First-principles data

Q: What does HSE give for ZnIn4P4S in R3m?
A: The calculated least direct gap is 1.38 eV and the calculated band gap with spin-orbit coupling is 1.34 eV.

Q: What does HSE give for SrCu2GeSe4 in I222?
A: The calculated least direct gap is 0.76 eV, the calculated band gap with spin-orbit coupling is 0.77 eV and the calculated least direct gap with spin-orbit coupling is 0.77 eV.

Task: estimate the HSE result for Li2(UO2)3(P2O7)2 in P-1.
Answer: calculated least direct gap 4.62 eV, calculated band gap with spin-orbit coupling 4.35 eV and calculated least direct gap with spin-orbit coupling 4.37 eV

Task: estimate the GW (G0W0@r²SCAN) result for BN in P63/mmc.
Answer: calculated least direct gap 6.31 eV, quasiparticle weight at valence top 0.80 and quasiparticle weight at conduction bottom 0.84
In experiments on BN (hexagonal (h-BN), P63/mmc), the smallest direct gap is 6.4 eV (film, 300 K, photocurrent spectroscopy).